| formula | symmetry | case | theory | remark | result | measured |
|---|---|---|---|---|---|---|
| MnAl6 | Cmcm | -2.4% uniaxial strain along [010] | r2SCAN | - | unit-cell parameter a 7.496 Å; b 6.251 Å; lattice parameter c 8.824 Å; calculated density 3.483 g/cm³; nearest-neighbor distance averaged over all atoms 2.465 Å; minimum distance from Mn to its nearest neighbors 2.389 Å | MnAl6 (Cmcm): a = 7.552, b = 6.498, c = 8.87 Å (on the paper's own axes); unstrained MnAl6 (Cmcm): density = 3.307 g/cm³ (X-ray) |
| ZnCdSe4 | P21/c | - | HSE06 | - | calculated smallest valence-to-conduction band gap at the same k-point 1.903 eV | - |
| nitrogen | No. 167 | under 0.5 GPa | GW (G0W0@HSE06) | doubtful: the pseudopotential, basis or grid may have caused an error | calculated band-gap energy 13.6 eV | N2 (Pa-3): optical gap = 8.5 eV (film, 6 K, VUV absorption) |
| SBr3 | No. 8 | - | rev-vdW-DF2 | - | average volume per atom 29 Å³ per atom | - |
| HgScAlSe2Te2 | C2 | on the lattice of HgAlGaSe2Te2 | PBEsol | doubtful | effective mass of electrons 0.20 m_e | - |
| Nb3FeCu intermetallic | No. 69 | biaxially strained by -1.5% in the (001) plane | r2SCAN | - | calculated band-gap energy 0.0 eV | - |
| Tl2CdZnF6 | Fm-3m | - | r2SCAN | - | effective mass of electrons 0.58 m_e | - |
| scandium bismuth telluride ScBiTe3 | No. 2 | - | SevenNet-l3i5 (machine-learned potential) | - | arithmetic mean of the Voigt and Reuss shear moduli 10.55 GPa; E_Hill 27.26 GPa; Poisson's ratio (Voigt–Reuss–Hill average) 0.292; aggregate compressional wave velocity VP 2.430 km/s; transverse sound velocity vt of the polycrystalline aggregate 1.317 km/s; Debye characteristic temperature from elastic data 134.1 K | - |
| Cu3CS4 | I-42m | +0.5% uniaxial strain along [001] | LDA | - | calculated band-gap energy 0.0 eV | - |
| indium gallium aluminum phosphide InGa2Al2P5 | No. 119 | - | r2SCAN+rVV10 | - | direction-averaged hole mass mh (harmonic mean) 0.298 m_e | - |
| Mo3Co3Ag2 intermetallic | No. 25 | - | PBEsol+DMFT | - | largest persistent d-electron local moment in the paramagnet 0.768 μB; highest instantaneous on-site magnetic moment of the d electrons 1.819 μB; quasiparticle mass enhancement 1.915 | - |
| zirconium tungsten carbide Zr3W3C5 | No. 8 | biaxially strained by -2% in the (001) plane | PBEsol | - | DOS within ~0.4 eV of EF 0.356 states/eV per atom; energy difference ΔE with respect to the unstrained lattice 15.36 meV/atom; average in-plane normal stress (+ tensile, − compressive) -9.915 GPa | - |
| C14H24Si2 | No. 12 | under 1.5 GPa | AK13 | - | calculated smallest valence-to-conduction band gap at the same k-point 5.069 eV | - |
| Nb2ZrSeTe5 | No. 156 | biaxially strained by -2.4% in the (0001) plane | r2SCAN+D3(BJ) | - | DOS within ~0.2 eV of EF 0.618 states/eV per atom; energy difference ΔE with respect to the unstrained lattice 11.67 meV/atom; average in-plane normal stress (+ tensile, − compressive) -2.891 GPa | - |
| stannite Cu2HgSiTe4 | I-42m | - | MACE-MPA-0 (machine-learned potential) | - | average volume per atom 29 Å³ per atom | - |
| In3PAs2 | No. 44 | biaxially strained by -0.8% in the (001) plane | r2SCAN | - | maximum distance from P to its first-shell neighbors 2.570 Å; (001) out-of-plane strain 0.866 % | - |
| W4AgRhAl6 intermetallic | No. 164 | - | PET-OMat-S (machine-learned potential) | - | lowest zone-centre optic mode frequency (negative when imaginary) 66.18 1/cm | - |
| alpha-CO | P213 | -1.2% uniaxial strain along [001] | DD-RSH-CAM | doubtful: the cells may differ in a second way, such as a distortion that only some of them made, so their differences needn't come from the stated change | calculated band-gap energy 12.8 eV | - |
| Ta5Rh | C2/m | - | r2SCAN | - | DOS within ~0.2 eV of EF 0.551 states/eV per atom | - |
| Sr2GaP2O8F2 | No. 14 | biaxially strained by -0.75% in the (001) plane | HSE06 | - | energy difference ΔE with respect to the unstrained lattice 0.682 meV/atom; average in-plane normal stress (+ tensile, − compressive) -1.148 GPa | - |
| 1T-PtS2 | P-3m1 | +3.38% shear strain between [1-100] and [0001] | r2SCAN+D3(BJ)-ATM | - | energy difference ΔE with respect to the unstrained lattice 1.265 meV/atom; shearing stress 0.605 GPa | - |
| hafnium palladium oxide Hf2PdO | No. 63 | - | SevenNet-l3i5 (machine-learned potential) | without LO-TO splitting | top zone-centre optical mode 470 1/cm | - |
| indium lithium strontium phosphide In2Li2SrP2 | No. 166 | - | rSCAN | doubtful: it includes the strain energy of another functional's geometry | formation energy -0.6 eV/atom | - |
| YSc2Al2N5 | I4/mmm | - | PBEsol | without LO-TO splitting | top zone-centre optical mode 751 1/cm | - |